[r2SCAN+D4] La-123 (LaBCO), at 10 GPa: calculated energy gap = 0.00 eV
[DFT-LDA] In4TeSe2S (space group P3m1), P3m1 order with 25% unlike pairs (remark: doubtful: it includes the strain energy of another functional's geometry): energy relative to the P3m1 ordering with 0% unlike pairs = -0.640 meV atom⁻¹
[DFT-LDA] MgSnO2 (space group Imma), +1.5% uniaxial strain along [010]: elastic strain energy = 2.394 meV atom⁻¹, uniaxial stress (+ tensile, − compressive) = 3.179 GPa
[r2SCAN meta-GGA] ordered Hf0.5Ti0.5N (space group C2), +1.2% biaxial strain in the (001) plane: density of states within about 0.4 eV of the Fermi energy = 0.385 states/eV per atom
[PET-MAD-S 1.6 (machine-learned potential)] ScAuGa (space group P6_3mc), +1.6% biaxial strain in the (0001) plane: elastic strain energy = 5.296 meV atom⁻¹, direction-averaged in-plane stress σip (positive for tension) = 2.873 GPa
[GGA-PBEsol] MoSeTe (space group P-6m2), +2.25% biaxial strain in the (0001) plane (remark: doubtful: the gap is so narrow that the bands may be inverted): harmonic mean of the directional hole effective masses = 0.792 m₀
[GGA-PBEsol] Zn2SeTe (space group R3m), -1.2% biaxial strain in the (0001) plane (remark: doubtful): lattice strain Δd/d0 of the (0001) planes = 0.817 %
[BLYP] RuCoNiSi6 (space group P3m1), at 4.5 GPa: density of states within about 0.2 eV of the Fermi energy = 0.341 states/eV per atom
[GGA-PBE] HfCo2P12 (space group C2/c): V/N = 15.4 A^3/atom
[r2SCAN meta-GGA] RuFe5Pt2 (space group Cmmm): magnetization M = 2.09 Bohr magnetons per atom
[GW (G₀W₀@PBE)] w-BN (space group P63mc): calculated Eg (direct) = 10.15 eV; vs experiment: BN (hexagonal (layered), P63/mmc): smallest direct gap 6.42 eV (film, 300 K, photocurrent excitation spectroscopy)
[GGA-PBE] pre-perovskite lead(II) titanate (space group I4/m): harmonic mean of the directional hole effective masses = 1.231 m₀